Within GGA-PBE, GaN (P63/mmc) (remark: doubtful: it includes the strain energy of another functional's geometry) is found to have an energy difference ΔE with respect to the wurtzite phase of 609.4 meV/atom. Within GGA-PBEsol, cubic TlWNa$_{2}$F$_{6}$ (Fm$\bar{3}$m, no. 225) is found to have a density of electronic states g(E) within roughly 0.2 eV on either side of the Fermi level of 1.460 states/eV per atom. Measurements on Te (P3221) find a bulk modulus of 23 GPa (298 K, isothermal). Within PBE+D3, trigonal tellurium is found to have a K$_{0}$ of 31 GPa. ZnTe (F-43m) (+3% biaxial strain in the (001) plane) was studied in bond-order (force field), where its softest optical mode frequency at q = 0 (negative if unstable) equals 230.6 cm^-1. An atomically thin sheet of TiSSe (in the unit cell of MoSSe) was studied in GGA-PBE (remark: doubtful), where its work function equals 5.6 eV. Within GGA-PBE, an atomically thin sheet of W$_{2}$Se$_{3}$Te (biaxial strain ε$_{∥}$ = +0.8%) is found to have a m$_{h}$* (harmonic average over directions) of 0.444 mₑ, an elastic strain energy of 1.515 meV/atom and an avg. in-plane σ$_{2D}$ (tension > 0) of 1.016 N/m. tetragonal PtGeSeTe (P4/mmm, no. 123) was studied in PET-OMat-S (machine-learned potential), where its softest optical mode frequency at q = 0 (negative if unstable) equals -85.80 cm^-1. Within DFT-LDA, monoclinic ZnCdMg$_{2}$O$_{4}$ (C2/m, no. 12) (+2% (100) biaxial strain) is found to have a theoretical bandgap of 0.6 eV. Within GGA-PBEsol, orthorhombic W$_{3}$NbC$_{2}$N$_{2}$ (Pmm2, no. 25) (+1% (001) biaxial strain) is found to have a density of electronic states g(E) within roughly 0.2 eV on either side of the Fermi level of 0.234 states/eV per atom, an elastic strain energy of 5.466 meV/atom and an average in-plane stress (tensile positive) of 8.531 GPa. Within r²SCAN+rVV10, rhombohedral GeBi$_{2}$Te$_{4}$ (R$\bar{3}$m, no. 166) is found to have a softest optical mode frequency at q = 0 (negative if unstable) of 29.68 cm^-1. rhombohedral cobalt monoaluminide (R$\bar{3}$m, no. 166) (NM calculation) was studied in r²SCAN (remark: doubtful: it includes the strain energy of another functional's geometry), where its ΔE vs. the FM-initialized calculation equals 124.6 meV per Co atom. tetragonal Ga$_{2}$InAsSb$_{2}$ (I$\bar{4}$m2, no. 119) (uniaxial strain ∥ [100]: -0.5%) was studied in GGA-PBEsol, where its volume per atom equals 28 Å³ per atom. As measured, unstrained BN (P-6m2) has an optical gap of 6.04 eV (deep-UV cryogenic micro-photoluminescence of the exciton). hexagonal boron nitride (P$\bar{6}$m2, no. 187) (+1.5% (0001) biaxial strain) was studied in HSE06@PBE, where its theoretical bandgap equals 5.5 eV. Within DFT-LDA, CuSnZn2O4 (C2/m) is found to have a theoretical bandgap of 0.0 eV. Within HSE06@PBE, orthorhombic Al$_{2}$Ga$_{2}$AsP$_{3}$ (Fmm2, no. 42) (uniaxial strain ∥ [010]: -1%) is found to have a theoretical bandgap of 2.1 eV. Within GGA-PBE, orthorhombic PbCo$_{3}$Mn$_{2}$Dy$_{12}$ (Immm, no. 71) is found to have a lattice constant a of 9.445 angstrom, a lattice constant b of 9.591 angstrom and a unit-cell parameter c of 9.771 angstrom. As measured, CdTe (F-43m) has a volume of 34.01 Å³/atom (diffraction). Within r²SCAN, wurtzite cadmium(II) telluride is found to have a volume per atom of 35 Å³ per atom. monoclinic Ta$_{2}$ScLuO$_{8}$ (P2, no. 3) (uniaxial strain ∥ [001]: +0.75%) was studied in GGA-PBE, where its lattice constant a equals 4.921 angstrom, its lattice constant b equals 5.783 angstrom, its unit-cell parameter c equals 5.255 angstrom, its ρ equals 7.888 g/cm^3, its average nearest-neighbor distance ⟨d$_{NN}$⟩ equals 1.980 angstrom and its shortest bond length from Lu to its first coordination sphere equals 2.186 angstrom. An atomically thin sheet of niobium(IV) sulfide (in the unit cell of NbSe$_{2}$) was studied in WC, where its theoretical bandgap equals 0.0 eV. monoclinic VTi$_{2}$CN$_{2}$ (C2, no. 5) (ordered, space group Imm2) was studied in GGA-PBEsol, where its volume per atom equals 9 Å³ per atom. Within PET-OMAD-S (machine-learned potential), ZrTiSi2 (Pmmn) is found to have a softest optical mode frequency at q = 0 (negative if unstable) of -77.62 cm^-1. Within WC, orthorhombic PbHfSiGeO$_{8}$ (Imm2, no. 44) is found to have a m$_{h}$* (harmonic average over directions) of 1.641 mₑ. monoclinic GaYO$_{3}$ (C2/m, no. 12) was studied in GGA-PBEsol, where its softest optical mode frequency at q = 0 (negative if unstable) equals 112.1 cm^-1. Within GGA-PBEsol, Li2BaSrBr6 (P4/mmm) is found to have a ρ of 4.590 g/cm^3, an average nearest-neighbor distance ⟨d$_{NN}$⟩ of 2.736 angstrom, a lattice constant a of 5.066 angstrom, a unit-cell parameter c of 10.12 angstrom and an average of the 2 shortest interatomic distances from the Br site of 2.533 angstrom. Within PET-OMat-S (machine-learned potential), monoclinic Ti$_{3}$NbO$_{8}$ (C2/m, no. 12) (-2% (001) biaxial strain) is found to have a volume per atom of 11 Å³ per atom. Within rVV10, orthorhombic MoWSe$_{6}$ (Amm2, no. 38) is found to have a volume per atom of 26 Å³ per atom. In experiments on Ir (fcc, Fm-3m) at ambient pressure, the melting point is 2443 °C. fcc Ir (Fm-3m) (at 4 GPa) was studied in r²SCAN, where its density of electronic states g(E) within roughly 0.2 eV on either side of the Fermi level equals 0.867 states/eV per atom, its average Fermi velocity equals 8.294 10⁵ m/s and its temperature of fusion (T$_{fus}$) equals 2508 K. monoclinic MoWS$_{2}$Te$_{2}$ (Cm, no. 8) (-0.75% (100) biaxial strain) was studied in DFT-LDA, where its volume per atom equals 21 Å³ per atom. cubic GaFe$_{3}$N (Pm$\bar{3}$m, no. 221) was studied in RPBE (remark: doubtful: a missing or small moment may come from starting with too little spin, or none), where its volume per atom equals 11 Å³ per atom. monoclinic GeSiN$_{2}$O (P2$_{1}$, no. 4) (+0.75% (010) biaxial strain) was studied in GGA-PBEsol (remark: without LO-TO splitting), where its highest-frequency Γ mode without LO–TO splitting equals 981 cm^-1. Within RPBE, orthorhombic Zn$_{3}$CaO$_{4}$ (Pmm2, no. 25) is found to have a theoretical bandgap of 1.6 eV. rhombohedral GaAl$_{3}$S$_{6}$ (R3, no. 146) was studied in r²SCAN (remark: doubtful: it includes the strain energy of another functional's geometry), where its ΔE$_{f}$ equals -1.1 eV atom⁻¹.